Calculated properties

We ran r2SCAN+rVV10 on trigonal KCoS2 (P-3m1) and found that its calculated smallest valence-to-conduction band separation at the same k-point is 1.48 eV.
We ran HSE06 hybrid DFT on monoclinic ordered Sn0.5Ge0.5O2 (P21/c) and found that its calculated smallest valence-to-conduction band separation at the same k-point is 3.13 eV.
When trigonal Sr9Sb2Se6 (P-31m) is calculated with r2SCAN+rVV10, the calculated smallest valence-to-conduction band separation at the same k-point is 0.81 eV.
We ran HSE06 hybrid DFT on Au2ICl (Cmme) and found that its calculated smallest valence-to-conduction band separation at the same k-point is 2.33 eV.
In the lab, InPO4 (Cmcm) shows a density of 4.9 g/cm³ (orthorhombic, 298 K). We ran r2SCANh on CrVO4-type InPO4 (Cmcm) and found that its calculated smallest valence-to-conduction band separation at the same k-point is 4.60 eV and its ρ is 4.81 g/cm^3.
When cubic LaAl3C3 (Pm-3n) is calculated with r2SCAN meta-GGA, the calculated smallest valence-to-conduction band separation at the same k-point is 0.78 eV.
Experimentally, AlOCl (Pmmn) has a density of 2.6 g/cm³ (powder, X-ray density, X-ray diffraction). When AlOCl (Pmmn) is calculated with HSE06+D3, the calculated smallest valence-to-conduction band separation at the same k-point is 7.75 eV, the ρ is 3.00 g/cm^3 and the E_compound − E_competing phases is 14 meV/atom.
When Ruddlesden–Popper K2SrTa2O7 is calculated with HSE06 hybrid DFT, the calculated smallest valence-to-conduction band separation at the same k-point is 4.10 eV.
We ran r2SCAN meta-GGA on rhombohedral cesium lead fluoride (CsPbF3) (R3c) and found that its calculated smallest valence-to-conduction band separation at the same k-point is 4.11 eV.
We ran HSE06 hybrid DFT on trigonal Li2CeAs2 (P-3m1) and found that its calculated smallest valence-to-conduction band separation at the same k-point is 1.62 eV.
When GaSb0.25As0.75 (alloy, F-43m) is measured, the band gap is 1.08 eV (film, 300 K, photoemission). When orthorhombic ordered GaSb0.25As0.75 (Pmc21) is calculated with HSE06 hybrid DFT, the calculated smallest valence-to-conduction band separation at the same k-point is 1.09 eV.
We ran HSE06 hybrid DFT on ScBeAlC2 (P2/m) and found that its calculated smallest valence-to-conduction band separation at the same k-point is 0.93 eV.
We ran HSE06+D3 on tetragonal KLiO (P4/nmm) and found that its calculated smallest valence-to-conduction band separation at the same k-point is 5.69 eV, its ρ is 2.88 g/cm^3 and its E_compound − E_competing phases is -5 meV/atom.
When tetragonal HfOSe (P4/nmm) is calculated with HSE06 hybrid DFT, the calculated smallest valence-to-conduction band separation at the same k-point is 1.68 eV.
We ran HSE06 hybrid DFT on half-Heusler LiInGe (F-43m) and found that its calculated smallest valence-to-conduction band separation at the same k-point is 0.21 eV.
We ran HSE06 hybrid DFT on Na2HfS3 (C2/m) and found that its calculated smallest valence-to-conduction band separation at the same k-point is 3.17 eV.
We ran HSE06 hybrid DFT on monoclinic Pb3Br7 (C2/m) and found that its calculated smallest valence-to-conduction band separation at the same k-point is 3.04 eV.
We ran DFT (PBEsol) on Pd2SBr2 (I41/amd) and found that its calculated smallest valence-to-conduction band separation at the same k-point is 1.04 eV.
We ran HSE06+D3 on Sc2CO (R-3m) and found that its calculated smallest valence-to-conduction band separation at the same k-point is 0.93 eV, its ρ is 4.25 g/cm^3 and its E_compound − E_competing phases is -63 meV/atom.
When rhombohedral Ba2AsI (R-3m) is calculated with r2SCAN meta-GGA, the calculated smallest valence-to-conduction band separation at the same k-point is 1.51 eV.
When NaCuTe (P4/nmm) is calculated with HSE06 hybrid DFT, the calculated smallest valence-to-conduction band separation at the same k-point is 1.74 eV.
We ran HSE06 hybrid DFT on delafossite silver aluminate (R-3m) and found that its calculated smallest valence-to-conduction band separation at the same k-point is 4.16 eV.
We ran HSE06+D3 on trigonal Zn2ScO2N (P-3m1) and found that its calculated smallest valence-to-conduction band separation at the same k-point is 2.02 eV and its ρ is 5.33 g/cm^3.
When BaCdO2 (Pnma) is calculated with HSE06 hybrid DFT, the calculated smallest valence-to-conduction band separation at the same k-point is 2.39 eV.
Experiment gives KLaTiO4 (P4/nmm) a band gap of 4.09 eV (powder). When Ruddlesden–Popper KLaTiO4 is calculated with HSE06 hybrid DFT, the calculated smallest valence-to-conduction band separation at the same k-point is 4.25 eV.
We ran HSE06 hybrid DFT on TlPO4 (Cmcm) and found that its calculated smallest valence-to-conduction band separation at the same k-point is 2.98 eV.
When monoclinic ZrS2Cl2 (P21/c) is calculated with HSE06+D3, the calculated smallest valence-to-conduction band separation at the same k-point is 2.50 eV and the ρ is 3.16 g/cm^3.
When ThSe2 (Fm-3m) is calculated with r2SCAN+rVV10, the calculated smallest valence-to-conduction band separation at the same k-point is 2.31 eV.
Experimentally, BiCl3 (phase not stated) has a density of 4.75 g/cm³ (298 K). We ran HSE06+D3 on BiCl3 (P-1) and found that its calculated smallest valence-to-conduction band separation at the same k-point is 4.26 eV, its ρ is 4.66 g/cm^3 and its E_compound − E_competing phases is 19 meV/atom.
In the lab, PbSeO3 (P21/m) shows a band gap of 3.17 eV. When monoclinic lead selenite (PbSeO3) (P21/m) is calculated with HSE06 hybrid DFT, the calculated smallest valence-to-conduction band separation at the same k-point is 4.02 eV.
When monoclinic PbBr3 (P21/c) is calculated with HSE06 hybrid DFT, the calculated smallest valence-to-conduction band separation at the same k-point is 2.78 eV.
When rhombohedral uranyl bromide (UO2Br2) (R-3m) is calculated with r2SCAN+rVV10, the calculated smallest valence-to-conduction band separation at the same k-point is 1.89 eV.